Crystal	Space group	System	Method	Result	expt.
zirconium ruthenium oxide (Zr6RuO)	P-1, no. 2	-	DFT (r2SCAN)	shear modulus of elasticity 65 GPa; tensile modulus 168 GPa	-
cesium barium iodide (CsBaI3)	Cmcm, no. 63	-	r2SCAN+rVV10	magnetic moment 0.00 μB/atom	-
calcium nickel oxide (Ca2Ni3O8)	C2/m, no. 12	-	r2SCAN+rVV10	calculated density 4.49 g/cm3; energy above the convex hull of competing phases -12 meV per atom; cohesive energy (E_coh) 4.97 eV per atom	-
intermetallic Zr2Pt	I4/mcm, no. 140	(1 1 0) surface plane	DFT (r2SCAN)	surface energy σ 1.94 J/m²	-
intermetallic Ca2Ag7	Cmcm, no. 63	-	DFT (r2SCAN)	shear modulus of elasticity 26 GPa; tensile modulus 70 GPa	-
lutetium ruthenium boride (LuRu3B2)	P6/mmm, no. 191	-	DFT (PBEsol)	average volume per atom 12.7 Å^3/atom	volume 12.88 Å³/atom (diffraction)
intermetallic TaZn3	Pm-3m, no. 221	-	r2SCAN with the RPA's correction	RPA-corrected average energy of a set of vacancies 2.31 eV	-
thallium platinum sulfide (TlPt2S3)	P-3m1, no. 164	(0001) surface plane	r2SCAN+rVV10	semi-local DFT electron affinity (EA) 3.95 eV; ionization potential (semilocal DFT) 4.85 eV	-
praseodymium boride (PrB12)	Fm-3m, no. 225	(1 1 0) surface plane	DFT (r2SCAN)	surface energy σ 2.69 J/m²	-
PbZrO3	Pbam	-	hybrid DFT (HSE06)	computed direct gap E_g^dir 3.86 eV	-
ordered Mg0.5Zn0.5Te0.5S0.5	P3m1, no. 156	-	py-sc-fermi, on r2SCAN's energies with HSE06's band edges	log₁₀ of the hole density p (cm⁻³) at 300 K 18.0	-
lead nickel fluoride (PbNi2F6)	P-31m, no. 162	-	r2SCAN+U	shear modulus of elasticity 27 GPa; tensile modulus 73 GPa	-